Computed values

Q: What does WC give for the monoclinic Pt2Pd3 (100) surface (C2/m) (12.1 Å thin film)?
A: The electron work function is 5.21 eV.

Q: What does DFT-LDA give for the (110) surface of AlSb (F-43m) (6.6 Å film)?
A: The electron work function is 5.11 eV.
Experiment gives it a work function of 4.86 eV ((110) face).

Q: What does WC give for the (11-20) surface of TaNbC2 (R-3m) (9.4 Å film)?
A: The electron work function is 3.82 eV.

Task: estimate the DFT-LDA result for the (010) surface of Mg3Cu5 (Amm2) (6.0 Å film).
Answer: electron work function 4.23 eV

Task: estimate the r²SCAN result for the (11-20) surface of RuPt (P-6m2) (8.2 Å film).
Answer: electron work function 4.99 eV

Q: What does DFT-LDA give for the (001) surface of Mn (Fm-3m) (7.0 Å film) (remark: doubtful)?
A: The electron work function is 4.94 eV.
Measurements on Mn (I-43m) find a work function of 3.95 eV (mean of literature values).

Task: estimate the GGA-PBEsol result for the L12 MnNi3 (111) surface (Pm-3m) (6.2 Å thin film).
Answer: electron work function 4.66 eV

Task: estimate the vdW-DF-cx result for the monoclinic Co2AgCu (010) surface (Cm) (3.9 Å thin film).
Answer: electron work function 4.25 eV

Task: estimate the GGA-PBE result for the (001) surface of TiPt8 (I4/mmm) (3.9 Å film).
Answer: electron work function 5.47 eV

Q: What does GGA-PBEsol give for the tetragonal Co2NiSi6 (100) surface (I4/mmm) (5.7 Å thin film)?
A: The electron work function is 4.96 eV.

Q: What does optB88-vdW give for the hexagonal ordered TiSi0.5Ge0.5 (010) surface (P-6m2) (5.2 Å thin film)?
A: The electron work function is 3.71 eV.

Q: What does GGA-PBE give for a freestanding sheet of monoclinic TiSnS4 (P2/m) (2L) (remark: doubtful)?
A: The electron work function is 6.36 eV.

Task: estimate the HSE result for a slab model of the (001) surface of Sr2CuO4 (slab thickness of about 12 Å, surface indexed in the ordered cell) (remark: doubtful: this k-mesh is coarse for a metal).
Answer: electron work function 4.19 eV

Task: estimate the RPBE result for the B20 CoSi (001) surface (P213) (6.6 Å thin film).
Answer: electron work function 4.38 eV
As measured, CoSi (P213) has a work function of 4.87 eV (polycrystal).

Task: estimate the WC result for the (010) surface of TiSi (Cmmm) (6.3 Å film).
Answer: electron work function 3.61 eV

Task: estimate the AM05 result for the trigonal TiZr2N3 (10-10) surface (P-3m1) (11.0 Å thin film).
Answer: electron work function 3.54 eV

Task: estimate the GGA-PBEsol result for the bcc Ta (111) surface (13.3 Å thin film).
Answer: electron work function 3.86 eV
When it is measured, the work function is 4 eV (bcc, single crystal, (111) face, thermionic emission).

Q: What does GGA-PBE give for the orthorhombic ordered PtGe0.5Si0.5 (100) surface (Pmma) (5.0 Å thin film)?
A: The electron work function is 4.76 eV.

Q: What does MS2 give for a freestanding sheet of 3R-NbSe2 (1L)?
A: The electron work function is 5.64 eV.
Experiment gives NbSe2 (P63/mmc) a work function of 5.9 eV.

Q: What does GGA-PBEsol give for the orthorhombic PdNiSi2 (010) surface (Pmc21) (5.8 Å thin film)?
A: The electron work function is 4.34 eV.

Q: What does r²SCAN give for the hexagonal WSn2 (0001) surface (P6222) (7.5 Å thin film)?
A: The electron work function is 4.25 eV.

Task: estimate the GGA-PBEsol result for the orthorhombic ordered Hf0.5Zr0.5Si (010) surface (Pmc21) (10.6 Å thin film).
Answer: electron work function 3.93 eV

Q: What does r²SCAN give for the orthorhombic RuB2 (100) surface (4.3 Å thin film)?
A: The electron work function is 4.91 eV.

Task: estimate the r²SCAN result for the (101) surface of RuNiSi4 (P4/mmm) (9.5 Å film).
Answer: electron work function 5.12 eV